NbMo3N4 [P-6m2], +0.5% biaxial strain in the (0001) plane by PET-OMat-S (machine-learned potential) -> mean atomic volume 10 Å³/atom
SC16 AlAs by GFN1-xTB (tight binding) -> mean atomic volume 19 Å³/atom [expt.: AlAs (F-43m): volume 22.67 Å³/atom (diffraction)]
Li2ScTa [Pmm2, orthorhombic] by PET-MAD-S 1.6 (machine-learned potential) -> mean atomic volume 19 Å³/atom
RbAu [Pm-3m] by PBE -> mean atomic volume 36 Å³/atom [expt.: volume 34.41 Å³/atom (293 K, diffraction)]
Co6ZrSnGe5 [P-6m2] by PBEsol -> mean atomic volume 13 Å³/atom
TaMoS2Te2 [P-6m2, hexagonal] by rev-vdW-DF2 -> mean atomic volume 22 Å³/atom
ordered SnS1.75Se0.25 [Cm, monoclinic], biaxially strained by -3% in the (100) plane by PBE+D3(BJ) -> mean atomic volume 22 Å³/atom
HfTaN2 [P-6m2] by SevenNet-l3i5 (machine-learned potential) -> mean atomic volume 11 Å³/atom
Pt2SbAs [P-6m2], -1% biaxial strain in the (0001) plane by SevenNet-0 (machine-learned potential) -> mean atomic volume 20 Å³/atom
TaNbMo2Al12 [Pmmm, orthorhombic], biaxially strained by -3% in the (001) plane by PET-OMat-S (machine-learned potential) -> mean atomic volume 15 Å³/atom
Sc4YAlN6 [C2, monoclinic] by PET-OMAD-S (machine-learned potential) -> mean atomic volume 11 Å³/atom
MgO2 [R-3m, rhombohedral] by revPBE+D3(BJ) -> mean atomic volume 10 Å³/atom
BaB6 [Pm-3m, cubic] by PET-OMat-S (machine-learned potential) -> mean atomic volume 11 Å³/atom [expt.: volume 11.11 Å³/atom (diffraction)]
Hf3Mn8Al [R3m, rhombohedral] by PBE -> mean atomic volume 14 Å³/atom
hexagonal La2O2S, biaxially strained by -0.75% in the (0001) plane by RPBE -> mean atomic volume 20 Å³/atom [expt.: unstrained La2O2S (P-3m1): volume 19.70 Å³/atom (diffraction)]
Cu2CN2 [I4/mmm, tetragonal], biaxially strained by -1.5% in the (100) plane by vdW-DF-cx -> mean atomic volume 12 Å³/atom
Mn4AuZn3 [P4/mmm, tetragonal], ε_[100] = +1%, uniaxial by MACE-MPA-0 (machine-learned potential) -> mean atomic volume 15 Å³/atom
YbSi [Cmcm, orthorhombic], ε_[100] = -0.8%, uniaxial by r2SCAN+D3(BJ) -> mean atomic volume 22 Å³/atom
ZrTa7C8 [P2/m], at 2.5 GPa by PBEsol -> mean atomic volume 11 Å³/atom
rock-salt InAs [Fm-3m, cubic], ε_[110] = -0.8%, uniaxial by PBEsol -> mean atomic volume 23 Å³/atom [expt.: unstrained InAs (F-43m): volume 27.79 Å³/atom (diffraction)]
Ba2PbTiO6 [P4/mmm, tetragonal], pressurized to 8 GPa by MACE-MPA-0 (machine-learned potential) -> mean atomic volume 14 Å³/atom
Sr2ScTe3F [I4mm, tetragonal], pressurized to 3 GPa by PBE -> mean atomic volume 31 Å³/atom
ScIn2GaO6 [R3], -1% uniaxial strain along [1-100] by SevenNet-l3i5+D3(BJ) (machine-learned potential) -> mean atomic volume 12 Å³/atom
Tm4Ni2InGe4 [C2/m] by PBE -> mean atomic volume 19 Å³/atom [expt.: volume 19.06 Å³/atom (293 K, diffraction)]